Computed values

Calculations on orthorhombic lithium indium selenide (LiInSe) (Aem2) with r2SCAN, averaged at 300 K yield a mean hole effective mass mh* of 0.42 m₀.
With r2SCAN, averaged at 300 K, we obtain for CuAl5Se8 (F-43m) a mean hole effective mass mh* of 1.13 m₀.
With r2SCAN, averaged at 300 K, we obtain for hexagonal silver scandium oxide (AgScO2) (P63/mmc) a mean hole effective mass mh* of 2.03 m₀.
Calculations on tetragonal Hg2SiSe4 (I-4) with r2SCAN+rVV10, averaged at 300 K yield a mean hole effective mass mh* of 0.88 m₀.
With r2SCAN+rVV10, averaged at 300 K, we obtain for monoclinic GeIrSe (P21/c) a mean hole effective mass mh* of 0.63 m₀.
Calculations on CrOCl (Pmmn) with r2SCAN+U+rVV10, averaged at 300 K yield a mean hole effective mass mh* of 1.19 m₀.
With a calculation of effective masses (r2SCAN on HSE06+D3's structure, without spin-orbit coupling), we obtain for hexagonal molybdenum(IV) selenide (MoSe2) (P63/mmc) a mean hole effective mass mh* of 0.86 m₀, an electron DOS mass of 1.85 m₀, a m*e along the lightest axis of 0.43 m₀, an electron effective mass in the heaviest direction of 0.67 m₀, an energy of the next band above the CBM at the same k-point, relative to the CBM of 0.93 eV and a hole density-of-states effective mass of 0.88 m₀. When MoSe2 (P63/mmc) is measured, the hole mass is 0.6 m_e (monolayer, 80 K, micro-ARPES) and the electron mass is 0.8 m_e (monolayer).
With r2SCAN, averaged at 300 K, we obtain for rhombohedral barium calcium sulfide (BaCaS2) (R-3m) a mean hole effective mass mh* of 0.93 m₀.
Calculations on tetragonal Pd2SBr2 (I41/amd) with r2SCAN, averaged at 300 K yield a mean hole effective mass mh* of 1.203 m₀.
Calculations on hexagonal cuprous selenocyanate (CuSeCN) (P63mc) with r2SCAN, averaged at 300 K yield a mean hole effective mass mh* of 0.86 m₀.
Calculations on tetragonal aluminum orthoarsenate (AlAsO4) (I41md) with PBE, averaged at 300 K yield a mean hole effective mass mh* of 1.47 m₀.
With r2SCAN, averaged at 300 K, we obtain for monoclinic Hg7Ag2P8Br6 (C2/m) a mean hole effective mass mh* of 0.83 m₀.
With r2SCAN+D4, averaged at 300 K, we obtain for monoclinic lithium iodide (LiI3) (C2) a mean hole effective mass mh* of 1.31 m₀.
With a calculation of effective masses (r2SCAN on HSE06's structure, without spin-orbit coupling), we obtain for orthorhombic potassium beryllium zinc phosphide (K2BeZnP2) (Pmmn) a mean hole effective mass mh* of 0.37 m₀, an electron DOS mass of 1.24 m₀, a m*e along the lightest axis of 0.42 m₀, an electron effective mass in the heaviest direction of 0.81 m₀, an energy of the next band above the CBM at the same k-point, relative to the CBM of 0.06 eV and a hole density-of-states effective mass of 0.93 m₀.
With r2SCAN, averaged at 300 K, we obtain for orthorhombic Al2MgGe2O8 (Cmce) a mean hole effective mass mh* of 2.30 m₀.
Calculations on orthorhombic magnesium zinc arsenide (MgZnAs4) (F222) with r2SCAN, averaged at 300 K yield a mean hole effective mass mh* of 0.34 m₀.
With r2SCAN+U+rVV10, averaged at 300 K, we obtain for MnPtBr6 (R-3) a mean hole effective mass mh* of 2.62 m₀.
Calculations on rhombohedral germanium(II) bromide (GeBr2) (R-3m) with r2SCAN+D4, averaged at 300 K yield a mean hole effective mass mh* of 1.39 m₀.
Calculations on TlNbO3 (R-3) with r2SCAN+U+rVV10, averaged at 300 K yield a mean hole effective mass mh* of 0.75 m₀.
Calculations on orthorhombic lithium cadmium antimonide (LiCdSb) (Pnma) with r2SCAN+rVV10, averaged at 300 K yield a mean hole effective mass mh* of 0.38 m₀.
Calculations on CsGaTe2 (I-4m2) with r2SCAN+rVV10, averaged at 300 K yield a mean hole effective mass mh* of 0.89 m₀.
With r2SCAN, averaged at 300 K, we obtain for tetragonal Ga4BaAs4O13 (I-4) a mean hole effective mass mh* of 7.33 m₀.
With r2SCAN, averaged at 300 K, we obtain for hexagonal tungsten(IV) telluride (WTe2) (P-6m2) a mean hole effective mass mh* of 0.68 m₀.
Calculations on Ba3Mn2Cd4Sb6 (P-3m1) with r2SCAN+rVV10, averaged at 300 K yield a mean hole effective mass mh* of 0.42 m₀.
Calculations on rock-salt CaSe (Fm-3m) with r2SCAN, averaged at 300 K yield a mean hole effective mass mh* of 0.77 m₀.
Calculations on tetragonal chromous sulfide (CrS) (P42/mmc) with r2SCAN, averaged at 300 K yield a mean hole effective mass mh* of 5.58 m₀.
With r2SCAN, averaged at 300 K, we obtain for orthorhombic thallium gold oxide (TlAuO2) (Cmcm) a mean hole effective mass mh* of 2.77 m₀.
Calculations on monoclinic cesium tin oxide (Cs2Sn2O3) (C2/c) with r2SCAN+rVV10, averaged at 300 K yield a mean hole effective mass mh* of 0.32 m₀.
With r2SCAN+rVV10, averaged at 300 K, we obtain for tetragonal PbAgOBr (P4/nmm) a mean hole effective mass mh* of 1.60 m₀.
With r2SCAN, averaged at 300 K, we obtain for monoclinic strontium bismuth niobium oxide (Sr2BiNbO6) (P21/c) a mean hole effective mass mh* of 0.57 m₀.
With r2SCAN, averaged at 300 K, we obtain for rhombohedral barium thorium tin oxide (Ba2ThSnO6) (R-3) a mean hole effective mass mh* of 1.58 m₀.
With r2SCAN+rVV10, averaged at 300 K, we obtain for trigonal silver magnesium aluminum chloride (AgMgAlCl6) (P312) a mean hole effective mass mh* of 3.14 m₀.